Computed values

compound & symmetry & case & theory & V/N [Å³ per atom] & expt. \\
\hline
ZrNbC & P3m1 & 1 + 1 superlattice & DFT-PBEsol & 15.0 & - \\
HfZrNi2Au2Si4 & P-4m2, No. 115 & 2 + 2 superlattice & DFT-r2SCAN & 15.2 & - \\
Ni6MnBi & R-3m, No. 166 & 2 + 2 superlattice & DFT-PBEsol & 12.1 & - \\
scrutinyite-type tin dioxide & - & - & DFT-r2SCAN & 11.9 & SnO2 (P42/mnm): volume 11.92 Å³/atom (diffraction) \\
cubic antiperovskite Sr3SnO & - & - & MACE-MPA-0 (machine-learned potential) & 27.5 & - \\
Cu6SiGe & Pmm2, No. 25 & 1 + 1 superlattice & PET-MAD-S 1.6 (machine-learned potential) & 11.9 & - \\
BaCdBiH & P4/nmm, No. 129 & - & DFT-PBEsol & 25.0 & - \\
Zr3CuAuIn & Pmma, No. 51 & 2 + 2 superlattice & DFT-PBEsol & 18.9 & - \\
RuPS & P21/c, No. 14 & - & DFT-HSE06 & 14.7 & - \\
La2PdPtGa2N2 & P21/m, No. 11 & 2 + 2 superlattice & BEEF-vdW & 18.2 & - \\
Mg2YSiGe & Cmme, No. 67 & 2 + 2 superlattice & DFT-PBEsol & 20.2 & - \\
Mn2Pd4SiGe & Amm2 & 1 + 1 superlattice & MACE-MPA-0 (machine-learned potential) & 15.0 & - \\